[r2SCAN meta-GGA] Zr₄CN₃ [I4/mmm]: volume per atom = 12 Å3/atom
[r2SCAN meta-GGA] MnZn₂As₂ [P3̄m1]: maximum on-site magnetic moment = 4.41 Bohr magnetons, saturation magnetization = 0.00 T, energy change from FM to the most stable non-FM ordering = -31 meV per magnetic atom
[r²SCAN+rVV10] LuTeI [Pmmn]: total (electronic + ionic) dielectric constant = 12
[HSE06+D3] YBr3 [Cmcm]: E_f = -2.1 eV per atom [measured: YBr3 (R-3): formation enthalpy = -845.6 kJ/mol, or -2.191 eV/atom (298 K, solution calorimetry in 4 N HX)]
[r2SCAN meta-GGA] fluorite-type ScH₂: E_f = -0.7 eV per atom [measured: formation enthalpy = -201 kJ/mol, or -0.693 eV per atom]
[rev-vdW-DF2] Y4O5S [P-3m1]: density = 5.23 g/cc, E_hull (compound itself excluded from the hull) = 31 meV atom⁻¹
[the Bethe-Salpeter equation (on r²SCAN's bands)] Mg₂Zn₂Ta₂O₉ [P3c1], gap: G0W0: Bethe-Salpeter binding energy Eb of the first singlet exciton = 0.587 eV, splitting between the lowest singlet and the lowest bright exciton = 0.000 meV, energy difference ΔE between the first non-dark singlet state and the lowest singlet state = 0.000 meV, total oscillator strength per unit volume of the lowest-energy bright exciton = 0.15 per nm³, oscillator strength of the first bright exciton along its strongest polarization direction = 0.2 per nm³, exciton singlet–triplet splitting = 157.9 meV
[r2SCAN meta-GGA] CaY2O3Te [P42/mnm] (remark: or more): largest principal effective mass of holes = 50 m_0
[r2SCAN meta-GGA] TlGaSe₂ [I4/mcm]: net magnetization = 0.0 μB per atom
[strained cells' stresses (r²SCAN)] sulvanite-type Cu₃TaSe₄ [P4̄3m], temperature: 300, bands: hse06, carriers: electrons, doping: 19: input longitudinal modulus for the AMSET calculation = 70 GPa
[r2SCAN meta-GGA] Yb₃AlC [Pm3̄m]: E_f = -0.2 eV per atom
[r2SCAN meta-GGA] antifluorite Rb2O [Fm-3m]: computed bandgap energy = 1.8 eV